Formula, Symmetry, System, Theory, Remark, Result, measured
ZnHfSb2, R3m, -, DFT (PBE), -, calculated band gap 0.26 eV, -
tetragonal Ta3Ge5, "P4/mmm, tetragonal", -, PET-OMAD-S (machine-learned potential), -, c11 108.6 GPa; c12 199.7 GPa; c13 132.8 GPa; c33 198.0 GPa; c44 52.01 GPa, -
RbKAu6S4, Cm, -1.5% uniaxial strain along [001], DFT (PBE), -, maximum first-shell bond length around potassium 4.017 Å; mean transverse normal strain 0.695 %, -
orthorhombic Ga2InP2As, "Imm2, orthorhombic", "ε_[100] = -2.4%, uniaxial", DFT (PBEsol), -, V/N 22.3 A^3/atom, -
rock salt yttrium antimonide, -, at 1.5 gigapascals, DFT-LDA, -, density of states N(E) averaged over approximately EF ± 0.2 eV 0.148 states/eV per atom, -
double perovskite La2IrFeO6, -, -, PBE+U, -, maximum atom-resolved spin moment 4.200 μB, -
orthorhombic LiAgF2, "Pmn21, orthorhombic", -, DFT (PBE), -, calculated lowest direct band-gap energy E_dir 1.662 eV, -
hexagonal WMoSe4, "P-6m2, hexagonal", in the WMoS4 lattice, PBE+D3(BJ), doubtful, average electronic part of the relative permittivity 16.05; directionally averaged long-wavelength refractive index 4.007, -
trigonal tellurium, -, at 1.5 gigapascals, PBE+D3(BJ), -, V/N 30.9 A^3/atom, Te (P3121) at ambient pressure: volume = 34.00 Å³/atom (diffraction)
cubic hafnium carbide (HfC), "Fm-3m, cubic", in the TiC lattice, MACE-MPA-0 (machine-learned potential), -, longitudinal acoustic velocity (polycrystalline average) 7.731 km s⁻¹; polycrystalline shear wave velocity 4.321 km s⁻¹; elastic Debye temperature θD 661.0 K, "unstrained HfC (NaCl type, Fm-3m): Debye temperature = 552 K (from elastic constants)"
Bi5AsSe4Te5, P3m1, -, GFN1-xTB (tight binding), -, V/N 27.3 A^3/atom, -
trigonal CrMoN2, "P-3m1, trigonal", "P-3m1 ordering, 12% unlike pairs", DFT (PBE), -, V/N 9.2 A^3/atom, -
tetragonal Fe2Co2Au3, "I4mm, tetragonal", -, EAM (force field), doubtful: it relaxed to a cell whose proportions differ from the given one's by over 8%, lowest optical phonon frequency at Γ (imaginary shown as negative) 59.80 cm⁻¹, -
Sb2FeGaO6, R3, -, DFT (PBEsol), -, maximum atom-resolved spin moment 3.919 μB, -
Mg3MnZn2O6, P3m1, P3m1 order with 25% unlike pairs, SevenNet-0 (machine-learned potential), not the ground state, V/N 12.6 A^3/atom, -
ceria (CeO2), Fm-3m, +1.5% biaxial strain in the (111) plane, DFT (PBEsol), -, strain-induced change in total energy 4.079 meV per atom; average in-plane stress (tensile positive) 3.515 GPa, -